Calculated properties

As measured, Li2B4O7 (I41cd) has a volume of 8.85 Å³/atom (diffraction). Calculations on lithium tetraborate (Li2B4O7) (No. 110) with PBEsol, at 300 K with vibrations yield a PBEsol volume at room temperature including vibrational effects of 9.16 Å³/atom.